First-principles data

With rev-vdW-DF2, we obtain for SnGe3Se4 [Pm] (biaxially strained by +1.5% in the (001) plane) a longest distance from Sn to its first shell of neighbours of 2.799 Å and a strain normal to the (001) plane of -0.663 %.

With BLYP, we obtain for α-trisilicon tetranitride a hole mass (harmonic mean over directions) of 1.450 m_e.

With optB86b-vdW, we obtain for MgSO [R3m] (ε_biax = +1.6% in the (0001) plane, all other strains zero) a calculated band gap of 0.00 eV.

With PBE+D3, we obtain for CdZnTe2 [R3m] (ε_biax = -3.6% in the (0001) plane, all other strains zero) a hole mass (harmonic mean over directions) of 0.178 m_e, an energy relative to the unstrained cell of 29.06 meV/atom and a mean in-plane stress, positive in tension of -4.377 GPa.

Calculations on Au3Cu3Sn5Sb [P3m1] with DFT-r2SCAN yield an energy of formation of -0.07 eV per atom.

With r²SCANh, we obtain for sinoite (disilicon dinitride oxide) a calculated band gap of 6.36 eV.

With MACE-MPA-0 (machine-learned potential), we obtain for Cu2ZnTiS4 [Pmn2_1] a volume of 19.6 Å³ per atom.

With PET-OMat-S (machine-learned potential), we obtain for Pb2SeS [P4/mmm] an energy of formation of -0.55 eV per atom.

Calculations on HgZnO2 [Cmmm] (+1.2% [100] uniaxial strain) with MACE-MPA-0 (machine-learned potential) yield an energy relative to the unstrained cell of 0.460 meV/atom and a uniaxial stress, positive in tension of 0.773 GPa.

When Ta2PdS6 (C2/m) is measured, the volume is 19.25 Å³/atom (diffraction). With rev-vdW-DF2, we obtain for Ta2PdS6 [C2/m] a volume of 19.2 Å³ per atom.

Calculations on WMo3O12 [Pm] with rVV10 yield a mean electron mass of 0.96 electron masses.

With GFN1-xTB (tight binding), we obtain for GaAl2As3 [I-4m2] (-1% [001] uniaxial strain) a lowest optical phonon at the zone centre (negative if imaginary) of 59.75 cm⁻¹.

With AM05+U, we obtain for Sr2ZrTiO6 [Amm2] (initial space group Cm) an energy relative to the Amm2 structure of 0.00 meV/atom.

With PET-OMat-S (machine-learned potential), we obtain for Pt3Au [Pm-3m] (in the unit cell of Fe3Au) a bulk modulus of 548 GPa.

Calculations on InGaTe2 [P-6m2] with PBE0@PBE yield a calculated smallest direct gap of 1.385 eV.

Calculations on a freestanding sheet of NbSSe (biaxial strain ε_∥ = -0.75%) with PET-OMAD-S (machine-learned potential) yield an energy relative to the unstrained cell of 1.206 meV/atom and a mean in-plane stress, positive in tension of -0.797 N/m.

Experimentally, CaFCl (P4/nmm) has a volume of 17.23 Å³/atom (diffraction). With rev-vdW-DF2, we obtain for rorisite (CaFCl) [P4/nmm] a volume of 17.0 Å³ per atom.

With DFT-PBEsol, we obtain for Ca2HfSnO6 [Pmm2] a mean electron mass of 0.37 electron masses.

With DFT (LDA), we obtain for MgBe2As2 [P-3m1] (in the unit cell of MgBe2P2) a mean distance to the nearest neighbour of 2.284 Å and a mean distance from the As site to its 4 nearest neighbours of 2.209 Å.

Calculations on HgZn2Pb [F-43m] with PET-OMat-S (machine-learned potential) yield a volume of 23.2 Å³ per atom.

Calculations on Fe2CoNi [P4/mmm] (-2.25% biaxial strain in the (001) plane, other dimensions held) with DFT (LDA) yield a net moment of 1.93 μB per atom.

Calculations on AlB6N4As3 [Cm] with DFT-PBEsol yield a density of 4.715 g/cm³, a mean distance to the nearest neighbour of 1.741 Å, a lattice constant a of 9.176 Å, a lattice constant b of 2.647 Å, a lattice constant c of 10.88 Å and a β of the conventional cell of 96.87 °.

Calculations on TaNbC2 [R-3m] with DFT-PBEsol yield a volume of 11.0 Å³ per atom.

Calculations on CsNaPb2I6 [P4/mmm] with PET-OMat-S+D3(BJ) (machine-learned potential) yield a volume of 50.7 Å³ per atom.

With PBE+D3(BJ)+SOC, we obtain for gray tin (elemental tin) ([111] axis strained by +3%, remaining dimensions unchanged) a density of states within about 0.2 eV of the Fermi level of 0.082 states/eV per atom.

Calculations on a freestanding sheet of boron nitride with PBEsol+D3(BJ) yield an ionization potential of 5.89 eV.

Calculations on MnCoGeO4 [C2/m] with DFT-r2SCAN yield a largest spin moment on one atom of 4.480 μB.

With rev-vdW-DF2, we obtain for zinc silicon nitride [P-6m2] (under 2 GPa) a change in volume of -2.808 %.

When TiN (Fm-3m) is measured, the bulk modulus is 277 GPa. Calculations on rock salt titanium(III) nitride [Fm-3m] with DFT-PBE yield a bulk modulus of 277 GPa.

Calculations on NaAuC2N2 [R-3] (biaxially strained by +1% in the (0001) plane) with r²SCAN+D4 (remark: doubtful) yield a hole mass (harmonic mean over directions) of 0.418 m_e.

With BLYP, we obtain for In2Ga3AlN6 [Cm] (biaxially strained by -1.5% in the (100) plane) a mean electron mass of 0.14 electron masses.

Calculations on TiW3 [P2/m] (+0.75% uniaxial strain along [001]) with DFT-PBE yield a volume of 16.0 Å³ per atom.